Formula  Space group  Method  Bulk elastic modulus [GPa]  experimental value
Ag2GaAlO4  P-3m1, #164  DFT-PBE  145  -
GaAl3PSbAs2  Pm, #6  DFT-PBEsol  68  -
Na4Br3Cl  Pm-3m  MACE-MPA-0 (machine-learned potential)  20  -
W4Ag  I4/mmm, #139  MACE-MPA-0 (machine-learned potential)  222  -
Cu3AgBr4  P-43m, #215  AM05  42  -
Ca6SiGeN2  Fm-3m  DFT-r2SCAN  62  -
MgZnAl4S8  F-43m, #216  MACE-MPA-0 (machine-learned potential)  91  -
GaAlNP  P3m1, #156  DFT-PBE  101  -
Y2O3  R-3c, #167  DFT-PBEsol  147  Y2O3 (Ia-3): bulk modulus = 146 GPa (powder, equation of state)
PbGeCSi  P3m1, #156  MACE-MPA-0 (machine-learned potential)  66  -
Hf5CN4  I4/m, #87  MACE-MPA-0 (machine-learned potential)  292  -
zinc-blende CdS  F-43m  DFT-r2SCAN  61  CdS (wurtzite, P63mc): bulk modulus = 62.7 GPa